| compound | symmetry | experiment | theory | formation energy per atom [eV/atom] |
|---|---|---|---|---|
| K3AlH6 | I4/mmm, #139 | - | r2SCAN | -0.25 |
| ThPdSn | R3m | - | r2SCAN | -0.91 |
| V2NiB2 | Immm, #71 | - | r2SCAN | -0.67 |
| RaCd2As2 | I4/mmm, #139 | - | HSE06 | -0.66 |
| Ca2BeWN4 | I-4, #82 | - | r2SCAN+rVV10 | -1.13 |
| Cs3K3BiAs | P-6m2, #187 | - | PBE | -0.31 |
| m-Li2ZrO3 | - | formation enthalpy -1762 kJ/mol (298 K, Kubaschewski's thermochemical tables) | PBE | -2.73 |
| PNH3Cl3 | P21/m, #11 | - | r2SCAN+D4 | -0.64 |
| AgAs2O6 | C2/m | - | r2SCAN | -1.04 |
| Mg2ZnAs2 | P3m1, #156 | - | r2SCAN | -0.60 |
| Be5Ga2Te8 | I-4m2 | - | r2SCAN | -0.42 |
| Mn3CAs | P-4m2, #115 | - | r2SCAN | -0.13 |
| Ni2Pd4CuZn | I4/mmm, #139 | - | r2SCAN | -0.16 |
| Sc2RuIn | P4/mmm | - | PBE | -0.58 |
| La4As3 | R-3m, #166 | - | PBE | -1.29 |
| LaNiSn3 | Pm-3m, #221 | - | r2SCAN | -0.23 |